Simulation summary

triclinic CsPO$_{2}$S [P$\bar{1}$] by r²SCAN+rVV10 => energy of formation -1.94 eV/atom
monoclinic Na$_{7}$Co$_{3}$Al$_{4}$O$_{14}$ [C2/m] by r²SCAN+rVV10 => energy of formation -2.32 eV/atom
rhombohedral TbOCl [R$\bar{3}$m] by r²SCAN+rVV10 => energy of formation -3.52 eV/atom; vs observed: TbOCl (P4/nmm): formation enthalpy -981.8 kJ/mol (powder, average of published experimental values)
orthorhombic LiCaSc$_{2}$C$_{4}$ [Immm] by r²SCAN => energy of formation -0.28 eV/atom
Pr4Sc3Rh5O18 [P21], no spin by r²SCAN => energy of formation -2.54 eV/atom
Pb2GaNbO6 [R3] by r²SCAN => energy of formation -2.05 eV/atom
orthorhombic CsRbPtP$_{2}$ [Cmcm] by r²SCAN+rVV10 => energy of formation -0.67 eV/atom
Cu3Ge [Cmmm] by r²SCAN => energy of formation 0.11 eV/atom
Pt2ScTe6 [P-3m1] by rev-vdW-DF2 => energy of formation -0.60 eV/atom
tetragonal Li$_{2}$RhH$_{2}$ [I4/mmm] by r²SCAN => energy of formation -0.39 eV/atom
orthorhombic Ag$_{2}$Bi$_{2}$SeS$_{3}$ [Imm2] by HSE06 => energy of formation -0.25 eV/atom
trigonal Sr$_{4}$Al$_{4}$Si$_{4}$H$_{3}$ [P3m1] by r²SCAN => energy of formation -0.50 eV/atom